Simulation summary

Calculations on V₃Te₄ in C2/m, #12 with PW91 yield a net moment of 0.30 μB/atom. With PET-OMat-S (machine-learned potential), we obtain for yuanjiangite (AuSn) a volume of 23.9 Å³/atom. As measured, AuSn (P63/mmc) has a volume of 22.35 Å³/atom (diffraction). With PBE, we obtain for Ti2NBr in Pmm2 (+1.5% biaxial strain in the (001) plane) a density of states within about 0.2 eV of the Fermi level of 0.566 states/eV per atom, a mean Fermi velocity of 2.148 10⁵ m/s, an energy relative to the unstrained cell of 5.501 meV/atom and a mean in-plane stress, positive in tension of 4.206 GPa. Calculations on Ga₂AlAs₃ in I4̄m2, #119 with MACE-MPA-0 (machine-learned potential) yield a shear modulus (Hill average) of 33.95 GPa, a Young's modulus (Hill average) of 87.82 GPa, a Poisson's ratio (Hill average) of 0.293, a Vickers hardness (empirical estimate) of 5.126 GPa, a longitudinal speed of sound in a polycrystal of 5.026 km/s and a transverse speed of sound in a polycrystal of 2.718 km/s. With PBEsol, we obtain for NiAs-type TiS (-1.6% uniaxial strain along [0001]) a density of states within about 0.2 eV of the Fermi level of 0.610 states/eV per atom, an energy relative to the unstrained cell of 3.265 meV/atom and a uniaxial stress, positive in tension of -4.032 GPa. With LDA, we obtain for In3GaSbAs3 in R3m a computed band gap of 0.00 eV. With PBE+D3(BJ), we obtain for ordered HfS₁.₅Se₀.₅ in P3m1, #156 a computed smallest direct gap of 1.347 eV. Calculations on BaCa₂Sb₂ in P3̄m1, #164 with PBE yield an elastic constant C13 of 18.75 GPa, an elastic constant C33 of 41.74 GPa and an elastic constant C44 of 22.68 GPa. With PBEsol, we obtain for ordered LiTa₀.₅Nb₀.₅O₃ in R3, #146 (+1.6% uniaxial strain along [11-20], other dimensions held) a mean distance to the nearest neighbour of 1.936 Å, a shortest distance from Li to its first shell of neighbours of 2.056 Å and a longest distance from Li to its first shell of neighbours of 2.310 Å. With PBE, we obtain for TiSi in Cmmm, #65 (+0.8% uniaxial strain along [001]) a volume of 14.7 Å³/atom. With PBE, we obtain for ScPb₂SbO₆ in P4/mmm, #123 (at 4 GPa) a lattice constant a of 5.733 Å, a lattice constant c of 4.083 Å, a density of 8.378 g/cm³, a mean distance to the nearest neighbour of 2.164 Å, a shortest distance from Sb to its first shell of neighbours of 1.957 Å and a longest distance from Sb to its first shell of neighbours of 2.041 Å. With PBE+D3(BJ), we obtain for Mg2CdZnO4 in P3m1 (P3m1 order with 30% unlike pairs) (remark: doubtful: it includes the strain energy of another functional's geometry) an energy of formation of -1.97 eV/atom.